- Th3P4-type Nd$_3$Te$_4$: r2SCAN+rVV10 E$_{form}$ -1.7 eV atom⁻¹
- Ba$_4$Ag$_3$Ge$_{20}$ (Pm-3n): revTPSS E$_{form}$ -0.3 eV atom⁻¹
- alpha-YAl$_3$: HSE E$_{form}$ -0.5 eV atom⁻¹ [observed: formation enthalpy -186 kJ/mol (give or take 0.019, at 298 K, by high-temperature Calvet calorimetry)]
- Cs$_2$W$_3$O$_9$(TeO$_3$) (P6$_3$): HSE E$_{form}$ -2.0 eV atom⁻¹
- CaC2-type KO$_2$: BEEF-vdW, with its ensemble's spread E$_{form}$ -0.9 eV atom⁻¹ [observed: formation enthalpy -280 kJ/mol (tetragonal CaC2 type, 298 K)]
- spinel Sn3N4 (Fd-3m): B3LYP E$_{form}$ 0.4 eV atom⁻¹
- orthorhombic K$_3$SbS$_4$: r2SCAN+rVV10, corrected for spin-orbit coupling E$_{form}$ -1.1 eV atom⁻¹
- Ruddlesden–Popper Sr3Ti2O7 (I4/mmm): revPBE+D3 E$_{form}$ -3.1 eV atom⁻¹